{"formula": "Ag1 Cl6 Cs2 Ir1", "sg": "P-3m1", "xc": "r2SCAN meta-GGA", "min. optical phonon freq. at Γ (imag. as negative) [cm^-1]": 40.32, "direction-averaged optical dielectric constant": 3.034, "mean long-wavelength refractive index": 1.742, "extraordinary minus ordinary refractive index": 0.085}
{"formula": "antifluorite Mg2Si", "case": "+2% (001) biaxial strain", "xc": "r2SCAN meta-GGA", "remark": "without LO-TO splitting", "top zone-centre optical mode [cm^-1]": 274, "experiment": "unstrained Mg2Si (Fm-3m): highest zone-centre phonon = 266.9 cm⁻¹ (300 K, infrared-active TO mode)"}
{"formula": "ordered MoSn1.5Ge0.5", "sg": "Fmm2", "case": "in the Mo2Sn3Pb lattice", "xc": "HSE06 hybrid DFT", "remark": "without LO-TO splitting", "top zone-centre optical mode [cm^-1]": 219}
{"formula": "Mn4 Pt1 Ta1", "sg": "F-43m", "xc": "DFT (PBEsol)", "min. optical phonon freq. at Γ (imag. as negative) [cm^-1]": 126.6}
{"formula": "Al1 B8 Cd2 Ta1", "sg": "P6/mmm", "case": "in the Mg2TaAlB8 lattice", "xc": "r2SCAN meta-GGA", "mean distance to the closest neighbouring atom [Å]": 1.983, "⟨d⟩ from the Cd site to its 12 NNs [Å]": 2.587}
{"formula": "Ge1 Nb1 Rh1", "sg": "F-43m", "case": "+1% [110] uniaxial strain", "xc": "DFT (PBEsol)", "remark": "without LO-TO splitting", "top zone-centre optical mode [cm^-1]": 248}
{"formula": "Al3 Hg3 O2 S1 Sb3", "sg": "Cm", "xc": "r2SCAN meta-GGA", "effective mass of electrons [m₀]": 0.25}
{"formula": "MgSbO2F", "sg": "P21/m", "xc": "r²SCAN+rVV10", "volume [Å^3/atom]": 13}
{"formula": "K2SnTaO6", "sg": "Fm-3m", "xc": "SevenNet-l3i5 (machine-learned potential)", "shear modulus (VRH average) [GPa]": 74.52, "isotropic Young's modulus in the Voigt–Reuss–Hill (VRH) scheme [GPa]": 192.7, "elastic tensor component C11 [GPa]": 292.6, "elastic tensor component C12 [GPa]": 86.27, "elastic tensor component C44 [GPa]": 59.81, "Poisson's ratio (Voigt–Reuss–Hill average)": 0.293}
{"formula": "F4 Si1", "sg": "I-43m", "xc": "HSE06+D3", "calculated energy gap [eV]": 10.2}
{"formula": "Cr1 Ni5", "sg": "Cmmm", "xc": "PBEsol+DMFT", "max. long-lived d moment (PM state) [μ_B]": 1.611, "largest equal-time local magnetic moment of any d shell [μ_B]": 2.566, "quasiparticle mass renormalization": 2.166}
{"formula": "BaAs2P", "sg": "C2/m", "xc": "HSE06 hybrid DFT", "remark": "doubtful: it includes the strain energy of another functional's geometry", "formation energy per atom [eV/atom]": -0.8}